First-principles data

With hybrid DFT (HSE06), we obtain for Zn2SSe [R3m] a calculated energy band gap of 2.50 eV.

With DFT (r2SCAN), we obtain for ferroelectric NaNO₂ a calculated energy band gap of 2.83 eV. Experiment gives it an optical gap of 3.22 eV (77 K, optical absorption onset).